Simulation summary

[PET-OMat-S (machine-learned potential)] MnFePdNi₅ [P4/mmm, #123]: average volume per atom = 12 Å³/atom
[rigid-ion Morse (force field)] Mg₅ZnO₆ [C2/m, #12], +0.75% (010) biaxial strain: average volume per atom = 10 Å³/atom
[DFT (PBEsol)] InAl₂As₃ [P3m1, #156], uniaxially strained by +1.6% along [0001]: average volume per atom = 25 Å³/atom
[EAM (force field)] Fe3Co10Pt [P3m1], +1% biaxial strain in the (0001) plane: average volume per atom = 12 Å³/atom
[DFT (PBE)] CoPt₃Si₄ [Pm, #6]: average volume per atom = 14 Å³/atom
[PBE+D3(BJ)] As₄S₃Te₃ [C2/m, #12]: average volume per atom = 24 Å³/atom
[rev-vdW-DF2] SnPt2S6 [P-31m]: average volume per atom = 21 Å³/atom
[SevenNet-l3i5 (machine-learned potential)] MgSnAs2 [P3m1]: average volume per atom = 28 Å³/atom
[DFT (PBEsol)] NaVO₂ [R3̄m, #166], -1.5% (001) biaxial strain (remark: not the ground state): average volume per atom = 10 Å³/atom
[DFT (PBE)] Ag2TaNbO6 [R3]: average volume per atom = 13 Å³/atom
[DFT (PBEsol)] PbAl [R3̄m, #166]: average volume per atom = 25 Å³/atom
[PET-OMat-S (machine-learned potential)] Mg2AlNbO6 [R3], R3 order with 46% unlike pairs: average volume per atom = 11 Å³/atom
[PET-OMat-S+D3(BJ) (machine-learned potential)] SrCaTi₂O₆ [P4/mmm, #123]: average volume per atom = 12 Å³/atom
[SevenNet-l3i5 (machine-learned potential)] Ag₂Nb₂O₃Se₃ [R3, #146], P = 4 GPa: average volume per atom = 18 Å³/atom
[GFN1-xTB (tight binding)] rutile TiO2 [P42/mnm]: average volume per atom = 9 Å³/atom [observed: volume 10.41 Å³/atom (diffraction)]
[MACE-MPA-0 (machine-learned potential)] Ni₃Au₃Sn₂ [R3̄m, #166], +3% (101̄0) biaxial strain: average volume per atom = 17 Å³/atom
[DFT (PBEsol)] SnSi5C6 [P3m1], -1.5% biaxial strain in the (10-10) plane: average volume per atom = 11 Å³/atom
[Stillinger-Weber (force field)] ZnHgSeTe [R3m, #160]: average volume per atom = 28 Å³/atom
[PET-MAD-S 1.6 (machine-learned potential)] RbPb₂PBr₂ [P6̄m2, #187], -2% (0001) biaxial strain: average volume per atom = 31 Å³/atom
[PBE+D3] AlBNP [P6̄m2, #187]: average volume per atom = 15 Å³/atom
[DFT (PBEsol)] Bi₂Ga₂Al₂S₉ [Pbam, #55]: average volume per atom = 23 Å³/atom
[r2SCAN meta-GGA] CuF [F-43m]: average volume per atom = 14 Å³/atom
[revPBE] FeCoPt₃Ni₃ [P4̄m2, #115]: average volume per atom = 13 Å³/atom
[r2SCAN meta-GGA] Ca3In [Fm-3m]: average volume per atom = 32 Å³/atom
[r2SCAN meta-GGA] NaLaZr2O6 [P4/mmm], at 12 GPa: average volume per atom = 13 Å³/atom
[PET-OMat-S (machine-learned potential)] CoNiGe [P3m1, #156]: average volume per atom = 12 Å³/atom
[SevenNet-l3i5 (machine-learned potential)] olivine Mg₂SiO₄: average volume per atom = 11 Å³/atom [observed: volume 10.37 Å³/atom (298 K, diffraction)]
[GFN1-xTB (tight binding)] ZrTi₇N₄ [Cm, #8], +2% (001) biaxial strain (remark: doubtful: this method may have relaxed the cell to another structure than the given one): average volume per atom = 12 Å³/atom
[rev-vdW-DF2] CdI2-type MnI₂, P = 8 GPa (remark: not the ground state): average volume per atom = 27 Å³/atom
[DFT (PBEsol)] In2AsSb [P3m1]: average volume per atom = 31 Å³/atom
[SevenNet-l3i5 (machine-learned potential)] CaCdMo2O8 [I-4], +1% biaxial strain in the (100) plane: average volume per atom = 13 Å³/atom
[PET-MAD-S 1.6 (machine-learned potential)] CsSnIBr₂ [P4/mmm, #123], uniaxially strained by -1% along [110]: average volume per atom = 42 Å³/atom